Calculated properties

Formula  Space group  System  Theory  Calculated band gap [eV]  experimental value
MoO$_{6}$Te  P4mm, No. 99  -  HSE06@PBE  1.94  -
MoO$_{6}$W  P4mm, No. 99  -  HSE06@PBE  1.79  -
Sr2TiVO6  P4/mmm  -  DFT-r2SCAN  0.00  -
LaScAl2O6  R32  -  DFT-HSE06  5.47  -
Bi$_{2}$O$_{6}$Sr  P$\bar{3}$1m, No. 162  uniaxially strained by +3% along [0001], zero transverse strain  HSE06@PBE  2.75  unstrained Bi2O6Sr (P-31m): optical gap = 1.93 eV (diffuse reflectance)
MgO$_{4}$Zn$_{3}$  I$\bar{4}$2m, No. 121  -  DFT-PBE  1.28  MgO4Zn3 (alloy, P63mc): band gap = 3.83 eV (film, optical absorption)
CdF$_{4}$Pb  P4/mmm, No. 123  +3% strain applied along the [110] axis  GW (G0W0 from LDA)  5.13  -
scandium oxide (Sc$_{2}$O$_{3}$)  P4$_{2}$/mcm, No. 132  -  HSEsol  1.68  Sc2O3 (cubic, Ia-3): band gap = 6.0 eV
indium gallium aluminum sulfide (In2GaAlS6)  P-6m2, No. 187  at 3 GPa  HSE06@PBE  1.28  -
AlGaNP  R3m, No. 160  at 5 GPa  DFT-PBE  0.00  -
cubic titanium carbide  -  at 7.5 GPa  DFT-PBEsol  0.00  -
molybdenum diselenide (MoSe$_{2}$)  -  atomically thin sheet, strained +3% along both in-plane axes  DFT-HSE06  1.55  -